How well do first-principles methods describe DyCuS2 (Pnma)?

### Volume
| source | value | notes |
|---|---|---|
| r2SCANh | 20.66 Å³/atom | calculated |
| DFT (r2SCAN) | 20.61 Å³/atom | calculated |
| lab | 20.95 Å³/atom | diffraction |